Simulation summary

CrIr3 [Pm-3m]
functional: TPSS
volume: 13.7 Å³/atom

Zn3HgS3Se [Amm2]
functional: PET-OMat-S (machine-learned potential)
volume: 22.6 Å³/atom

PbZn4Te5 [I-4m2]
functional: MS0
volume: 31.4 Å³/atom

MgSnO3 [P4mm]
functional: LDA
volume: 13.4 Å³/atom

Ca2In [P-62m]
functional: MACE-MPA-0 (machine-learned potential)
volume: 33.4 Å³/atom
experiment: Ca2In (Pnma): volume = 32.53 Å³/atom (diffraction)

Li3MgRu4Zn4 [Cm]
functional: r2SCAN+D3(BJ)-ATM+SOC
volume: 13.3 Å³/atom

YIr2Si2 [P4/nmm], -1.2% uniaxial strain along [001]
functional: PBEsol
volume: 16.3 Å³/atom
experiment: unstrained YIr2Si2 (P4/nmm): volume = 16.12 Å³/atom (293 K, diffraction)

Ta5TiSi8 [Amm2]
functional: PBEsol
volume: 14.9 Å³/atom

Ti3S2Se2Te2 [P3m1]
functional: r2SCAN+D3(BJ)
volume: 23.2 Å³/atom

Pd5Ag2Se [I4mm]
functional: PET-OMat-S (machine-learned potential)
volume: 16.6 Å³/atom

Hf3TaN [Pm-3m]
functional: PBEsol
volume: 17.0 Å³/atom

HfSeH2 [R3m]
functional: vdW-DF2
volume: 13.0 Å³/atom

Sc2Ga4AlInO12 [C2], -1% uniaxial strain along [100]
functional: PET-OMat-S (machine-learned potential)
volume: 11.7 Å³/atom

PtTi4Al5 [P4/m], uniaxially strained by -1.2% along [001]
functional: SevenNet-l3i5 (machine-learned potential)
remark: doubtful: it relaxed to a cell whose proportions differ from the given one's by over 8%
volume: 15.8 Å³/atom

As4Se5 [P21/m]
functional: r2SCAN+D3(BJ)
volume: 27.8 Å³/atom

Sc3CuO [Cmcm]
functional: r2SCAN
volume: 16.2 Å³/atom

TaNiPt [C2/m], at 4.5 GPa
functional: PBEsol
volume: 14.3 Å³/atom

Ga5AlSb4As2 [Cm]
functional: PBEsol
volume: 26.6 Å³/atom

NbCo4Ge6 [I-42m]
functional: PBEsol
volume: 14.3 Å³/atom

RaZn2P2 [P-3m1]
functional: PBEsol
volume: 22.2 Å³/atom

demicheleite-(Br) (bismuth sulfobromide) [Pnma], (010) plane strained biaxially by +3.6%
functional: PET-MAD-S 1.6+D3(BJ) (machine-learned potential)
volume: 29.1 Å³/atom
experiment: unstrained BiSBr (Pnma): volume = 26.00 Å³/atom (diffraction)

LuOs2Ge2 [I4/mmm]
functional: LDA
volume: 16.7 Å³/atom

HgZn3S3Te [R3m]
functional: r2SCAN
volume: 23.0 Å³/atom

Re2MoSe2Te4 [P3m1]
functional: rVV10
volume: 25.7 Å³/atom

Ca2AgBiTe4 [P2/m]
functional: LDA
volume: 29.3 Å³/atom

Heusler ScPt2Al
functional: r2SCAN
volume: 16.0 Å³/atom

ScTiPbN [P63mc]
functional: MACE-MPA-0 (machine-learned potential)
volume: 16.5 Å³/atom

YFe2Al2 [I4/mmm], non-spin-polarized
functional: PBEsol
volume: 15.8 Å³/atom

LiCd2AlTe4 [I-42m]
functional: AM05
volume: 32.1 Å³/atom

body-centered cubic silver orthophosphate, uniaxially strained by -1.6% along [001]
functional: HSE06
volume: 13.9 Å³/atom
experiment: unstrained Ag3PO4 (P-43n): volume = 13.68 Å³/atom (diffraction)

TiAgCoCu [Pmmm]
functional: PBEsol
volume: 13.3 Å³/atom

carbon dioxide phase III
functional: HSE06+D3
remark: doubtful: two programs disagree under rVV10
volume: 15.2 Å³/atom
experiment: CO2 (Pa-3): volume = 14.82 Å³/atom (150 K, diffraction)